crystal  symmetry  system  experimental value  method  remark  result
Ruddlesden-Popper Ba2SnO4  I4/mmm  (100) surface, 10.4 Å film  -  MS1  -  valence band maximum below the vacuum level 4.05 eV
ordered Hf0.8Zr0.2SSe  P3m1  iodine atom occupying a sulfur lattice site (I_S) (site 2 of 5), 1 out of 15  -  r2SCAN+D3(BJ)  doubtful: the moment doesn't fit the electron count, so bands are partly filled on this k-mesh  calculated largest spacing between adjacent energy levels near the Fermi level 0.487 eV; calculated ε(lowest unoccupied) − ε(highest occupied) 0.000 eV
Sn2RuLa5(010)  Pbam  6.2 Å thick film  -  PBEsol  -  work function 2.90 eV
CuAgHf2  P4mm  -  -  MACE-MPA-0 (machine-learned potential)  -  softest optical mode frequency at q = 0 (negative if unstable) 101.5 cm-1
Bi2AuCd7Pd8  C2  -  -  PBEsol  -  mean atomic volume 17.7 Å^3/atom
VFe6Ga  P4/mmm  Cd substituting for Ga, 1 in 4  -  r2SCAN  doubtful  lattice parameter a 4.085 Å; lattice parameter c 5.917 Å; mean dopant–neighbour distance over the 8 closest atoms 2.592 Å; change in cell volume per atom 1.777 %
ordered Cd0.2Zn0.8S0.2Se0.8  I-4m2  -  -  PBEsol  -  θ_D from elastic constants 260.7 K
CdRb2Se2O6  R-3m  sulfur atom occupying an oxygen lattice site (S_O), 1 out of 24  undoped CdRb2Se2O6 (R-3m): band gap = 4.75 eV (powder, UV-vis diffuse reflectance)  HSE06  -  calculated largest spacing between adjacent energy levels near the Fermi level 4.937 eV; calculated ε(lowest unoccupied) − ε(highest occupied) 4.937 eV
La2Rh3PtP4  C222  neutral C interstitial, 30-atom cell  -  rev-vdW-DF2  -  density of states within about 0.4 eV of the Fermi energy 0.386 states/eV per atom
ordered Cd0.625Zn0.375S0.875Se0.125  P3m1  neutral selenium-on-sulfur antisite (Se_S) (site 7 of 7), 48-site supercell, all Δμ = 0 relative to the elemental phases  -  r2SCAN+D4  doubtful: it includes the strain energy of another functional's geometry  formation enthalpy 0.22 eV
pseudobrookite-type TiSc2O5(001)  -  10.0 Å thick film  -  r2SCAN  -  E_surf 1.05 J m-2
Sc4C2SbAs  Amm2  -  -  PBEsol  -  calculated band gap 0.00 eV
Cu2RhBa  R3m  -  -  r2SCAN+SOC  -  density of states within about 0.2 eV of the Fermi energy 0.469 states/eV per atom; Fermi-surface average of v_F 5.402 10⁵ m/s
Al3GaIn5As9  P1  dopants far apart  -  HSE06  -  calculated largest spacing between adjacent energy levels near the Fermi level 1.132 eV; calculated ε(lowest unoccupied) − ε(highest occupied) 1.132 eV; defect pairing energy (negative when pairing is favourable) -0.022 eV
PbGeTeO6(11-20)  P312  5.1 Å thick film  -  HISS+SOC  -  calculated direct band gap 5.269 eV
CuBa2O3  Immm  scandium atom occupying a copper lattice site (Sc_Cu), 1 out of 5  -  r2SCAN+SOC  doubtful: a missing or small moment may come from starting with too little spin, or none  density of states within about 0.4 eV of the Fermi energy 0.163 states/eV per atom
SnSrK2Cl6  R3  neutral lithium interstitial (Li_i), supercell size: 30 atoms  -  r2SCAN  -  maximum host-atom displacement 1.373 Å
Sn3Ti2Se10  C2/m  -  -  MS1  doubtful: it includes the strain energy of another functional's geometry  heat of formation -0.60 eV atom⁻¹
Sc2S3  Fddd  yttrium atom occupying a scandium lattice site (Y_Sc) (site 1 of 2), 1 out of 16  undoped Sc2S3 (Fddd): band gap = 2.8 eV  HSE06  -  calculated largest spacing between adjacent energy levels near the Fermi level 2.008 eV; calculated ε(lowest unoccupied) − ε(highest occupied) 2.008 eV
Ga2GeSe  I-42d  -  -  PBEsol  -  θ_D from elastic constants 289.2 K
LiSnBr3  R3c  (11-20) surface, 7.2 Å film  -  PET-OMAD-S (machine-learned potential)  -  E_surf 0.15 J m-2
Bi2Zr6As  P31m  hafnium atom occupying a zirconium lattice site (Hf_Zr) (11-fold site), 1 out of 18  -  HSE06  -  density of states within about 0.4 eV of the Fermi energy 0.590 states/eV per atom
NiRb2Br5(100)  I4mm  7.4 Å thick film  -  r2SCAN  -  E_surf 0.14 J m-2
GeO2(010)  Cc  8.9 Å thick film  bulk GeO2 (rutile, P42/mnm): band gap = 4.68 eV (10 K, optical absorption)  PBEsol  doubtful: the cell isn't fully relaxed  calculated direct band gap 3.074 eV